How well do first-principles methods describe NiMoO4 (P2/c)?

Band gap: calculated: r2SCAN+U+rVV10 2.88 eV | lab: 1.7 eV (polycrystal, 295 K, optical reflectance edge)